Computed values

Formula & Symmetry & System & Functional & Remark & Result & measured \\
\hline
In3GaAlSb5 & Imm2 & neutral In vacancy (site 2 of 3), 30-atom cell & HSE06 & - & calculated maximum gap around the Fermi energy 0.446 eV; calculated HOMO-LUMO gap 0.000 eV & - \\
ZnYAsO & R$\bar{3}$m & neutral vacant As site, 32-atom cell & HSE06 & - & calculated maximum gap around the Fermi energy 0.363 eV; calculated HOMO-LUMO gap 0.000 eV & undoped ZnYAsO (P4/nmm): band gap 1.9 eV (optical) \\
Al$_2$Ga$_5$Sb$_7$ & Cm & - & HSE06 & - & calculated maximum gap around the Fermi energy 0.943 eV; calculated HOMO-LUMO gap 0.943 eV & - \\
Ge$_3$N$_4$ & I4$_1$/amd & substitutional Mn impurity at the Ge site (6-fold site), 1 in 12 & N12-SX & - & calculated maximum gap around the Fermi energy 2.441 eV; calculated HOMO-LUMO gap 2.441 eV; net magnetic moment of the simulation cell (spin only) 3 μB; maximum spin magnetic moment on a single atom 2.760 μB & - \\
ZnCoSr$_2$O$_2$Se$_2$ & Cm & neutral vacant Co site, 32-atom cell & r2SCAN0 & doubtful: the moment doesn't fit the electron count, so bands are partly filled on this k-mesh & calculated maximum gap around the Fermi energy 2.643 eV; calculated HOMO-LUMO gap 0.000 eV; net magnetic moment of the simulation cell (spin only) 2.5 μB; maximum spin magnetic moment on a single atom 2.446 μB & - \\
AgS$_2$ & Cc & - & HSE06 & - & calculated maximum gap around the Fermi energy 2.607 eV; calculated HOMO-LUMO gap 2.607 eV & - \\
1T-SnSe$_2$ & - & substitutional Sc impurity at the Sn site, 1 in 9 & r2SCAN+D3(BJ) & - & calculated maximum gap around the Fermi energy 0.588 eV; calculated HOMO-LUMO gap 0.000 eV & undoped SnSe2 (P-3m1): band gap 1.2 eV (300 K, optical absorption) \\
WSeS & P$\bar{6}$m2 & substitutional Cl impurity at the S site, 1 in 8 & r2SCAN+rVV10 & - & calculated maximum gap around the Fermi energy 0.605 eV; calculated HOMO-LUMO gap 0.000 eV & WSeS (P3m1): optical gap 1.84 eV (film, 1 layer, photoluminescence band centre) \\
Ge$_5$Si & P2$_1$ & - & PBE0 & - & calculated maximum gap around the Fermi energy 1.190 eV; calculated HOMO-LUMO gap 1.190 eV & - \\
rock-salt SnTe & Fm-3m & - & HISS & - & calculated maximum gap around the Fermi energy 0.343 eV; calculated HOMO-LUMO gap 0.343 eV & band gap 0.18 eV (NaCl type, at L) \\
wolframite-type TaScO$_4$ & - & substitutional Nb impurity at the Sc site, 1 in 4 & B3PW91 & - & calculated maximum gap around the Fermi energy 3.514 eV; calculated HOMO-LUMO gap 1.769 eV; net magnetic moment of the simulation cell (spin only) 2 μB; maximum spin magnetic moment on a single atom 1.418 μB & - \\
Mo$_3$WSe$_4$Te$_4$ & Pmm2 & neutral vacant Se site (next to 2 Mo and 1 W), 24-atom cell & r2SCAN+rVV10 & - & calculated maximum gap around the Fermi energy 0.336 eV; calculated HOMO-LUMO gap 0.336 eV & - \\
braggite Pt$_3$PdS$_4$ & - & substitutional As impurity at the S site, 1 in 16 & LDA & - & calculated maximum gap around the Fermi energy 0.257 eV; calculated HOMO-LUMO gap 0.000 eV & - \\
Ga$_2$In$_6$TeSe$_7$ & - & substitutional Cd impurity at the In site (site 3 of 6) in a sheet, 1 in 12 & HSE06 & - & calculated maximum gap around the Fermi energy 1.250 eV; calculated HOMO-LUMO gap 0.690 eV; net magnetic moment of the simulation cell (spin only) 1 μB; maximum spin magnetic moment on a single atom 0.155 μB & - \\
6H-SiC & - & substitutional Sn impurity at the C site (site 3 of 3), 1 in 24 & PBEsol & doubtful: the cell, or its vacuum, may be too small for this result & calculated maximum gap around the Fermi energy 0.249 eV; calculated HOMO-LUMO gap 0.000 eV & undoped SiC (6H, P63mc): band gap 2.86 eV (300 K) \\
Ti$_2$HfMgO$_7$ & C2 & neutral antisite Hf on the Ti sublattice, 33-atom cell & HSE06 & - & calculated maximum gap around the Fermi energy 5.466 eV; calculated HOMO-LUMO gap 5.466 eV & - \\